{"compound": "NbRh3Zn2", "space_group": "Cmmm, No. 65", "method": "r2SCAN", "heat of formation [eV/atom]": -0.58}
{"compound": "ScRu", "space_group": "Imma, No. 74", "method": "r2SCAN", "heat of formation [eV/atom]": -0.46, "lab value": "ScRu (Pm-3m): formation enthalpy = -89 kJ/mol, or -0.461 eV per atom (give or take 0.023, by direct synthesis calorimetry)"}
{"compound": "SrCa2", "space_group": "Cmcm, No. 63", "method": "r2SCAN", "heat of formation [eV/atom]": -0.01}
{"compound": "MgZn2MoN4", "space_group": "I-42m, No. 121", "method": "r2SCAN", "heat of formation [eV/atom]": -0.56}